Simulation summary

- Pd3Pb (Pm-3m): DFT (r2SCAN) volume 16.9 Å³/atom; vs experimental value: volume 16.16 Å³/atom (diffraction)
- LiH2PO4·H2O (P1): r²SCAN+D4 volume 9.8 Å³/atom